First-principles data

K₂ZnH₄ (Pnma) was studied in HSE, where its computed least direct gap equals 5.31 eV.

Within r²SCAN, a (313̄)-oriented La₂CuAu₂ surface (C2/m) is found to have a surface energy of 0.94 J/m2.

Within r²SCAN+rVV10, Cd4ZnTe5 (R3m) is found to have a bulk modulus of 44 GPa.

Fe₁₅Ir (Pm3̄m) was studied in r²SCAN, where its volume equals 12.0 Å³/atom.

Within r²SCAN+DMFT at 600 K with a fixed double counting, paramagnetic, NaNb₆Se₈ (P3̄) is found to have a paramagnet's gap by DMFT of 0.0 eV, a mass enhancement by DMFT of 1.09, an instantaneous local moment by DMFT of 1.626 μB and a lasting local moment by DMFT of 0.00 μB.

Si₂C₂H₃Cl₅ (P1̄) was studied in r²SCAN, where its density equals 1.78 g/cm³, its energy above competing phases equals 33 meV/atom and its cohesive energy equals 4.02 eV/atom.

Within the RPA on formation and cohesion (on r²SCAN's orbitals), Zr₃NbC₄ (R3̄m) (remark: from hcp Zr) is found to have a formation energy by the RPA of -0.94 eV per atom.

Within GGA-PBEsol, Fe7Al12 (P-1) is found to have a largest atomic moment of 1.57 μB, a magnetisation of 0.00 T, a size of the spin polarisation at Fermi level of 0.00 % and a lead of parallel spins over the best other order of -4 meV per magnetic atom.

Within r²SCAN, the (010) surface of BaNiZn2 (Cmcm) (no spin) is found to have a surface energy of 0.60 J/m2.

FeCoGa (P3̄m1) was studied in the RPA on formation and cohesion (on r²SCAN's orbitals) (remark: from ferromagnetic hcp Co), where its formation energy by the RPA equals -0.159 eV per atom.

FeGa₂Al₆ (P6̄2m) was studied in r²SCAN, where its volume equals 15.4 Å³/atom.

Within r²SCAN, Ca₃Ni₂Ge₃ (Cmcm) is found to have a volume of 19.8 Å³/atom.

Within r²SCAN, the (001) surface of V8N (P42/mnm) is found to have a surface energy of 3.06 J/m2.

a (111̄)-oriented Na₃InZrSiO₄(PO₄)₂ surface (Cc) was studied in r²SCAN, where its surface energy equals 0.74 J/m2.

AlSiCN (Pmc2₁) was studied in r²SCAN, where its volume equals 10.4 Å³/atom.

Within r²SCAN, rock-salt FeH is found to have a largest atomic moment of 2.48 μB, a magnetisation of 2.18 T, a size of the spin polarisation at Fermi level of 59 % and a lead of parallel spins over the best other order of 74 meV per magnetic atom. In the lab, FeH (P63/mmc) shows an ordered moment of 2.2 μB (powder, for Fe). In the lab, FeH (ε' (double hcp), P63/mmc) shows a saturation moment per atom of 1.1 μB (0 K, approximate, x about 1).

CdBeSi₂N₄ (I4̄) was studied in r²SCAN, where its bulk modulus equals 203 GPa.

a (112)-oriented NbNiGe surface (Pnma) (spin-restricted) was studied in r²SCAN, where its work function equals 4.65 eV.

SrCa₂(PO₄)₂ (R3̄m) was studied in r²SCAN, where its bulk modulus equals 106 GPa.

Within r²SCAN, CeCrN₂ (P2₁/c) is found to have a net magnetic moment of 0.00 μB/atom.

Within derived from diffusion Monte Carlo on cohesion (with LDA's fixed nodes) and from the RPA on formation and cohesion (on r²SCAN's orbitals), Li2O (Fm-3m) is found to have a shortfall of the RPA's cohesive energy of 0.21 eV per atom.

Within r²SCAN, Nd₂Fe₁₅Al₂ (R3̄m) (remark: 4f moments left out) is found to have a largest atomic moment of 2.81 μB, a magnetisation of 1.58 T, a size of the spin polarisation at Fermi level of 59 % and a lead of parallel spins over the best other order of 99 meV per magnetic atom.

Nd₂Co₃Al₉ (Cmcm) was studied in r²SCAN, where its volume equals 16.1 Å³/atom.

Within r²SCAN, a (130)-oriented Zr₃ZnN surface (Cmcm) is found to have a surface energy of 1.80 J/m2.

V5Ga2C3 (R-3m) was studied in r²SCAN, where its net magnetic moment equals 0.00 μB/atom.

Within AMSET (on r²SCAN's bands), Ba₃(AsO₄)₂ (R3̄m) is found to have a mobility of electrons in the cell of 16.2 cm²/(V s) and a mobility of holes in the cell of 0.6 cm²/(V s).

a (202̄1)-oriented Sc₂Fe₃Al surface (P6₃/mmc) was studied in r²SCAN, where its surface energy equals 1.98 J/m2.

Sc₂MoO₆ (P4₂/mnm) was studied in r²SCAN, where its volume equals 11.7 Å³/atom.

LaAgZnAs₂ (P3m1) was studied in an optimally tuned hybrid (PBE-based), where its tuned share of exact exchange at short range equals 20.5 % and its spread of the Wannier function that it's tuned on equals 4.12 Å².

Within an independent-particle absorption spectrum (r²SCAN, shifted to HSE06's gap), Al₄SiC₄ (Pnma) (gap: HSE06, wavelength: 589, thickness: 500) is found to have a computed height of the onset of absorption above the band gap of 1.45 eV, a refractive index at 589 nm of 2.71 and a birefringence at 589 nm of 0.209.

Within GGA-PBEsol, Sm2Co2Ga (Immm) is found to have an energy to lift an f electron into the empty bands, in the Hubbard-I limit of 4.7 eV.

Within r²SCAN, Ba₅P₄ (Cmce) is found to have a formation energy of -1.27 eV/atom.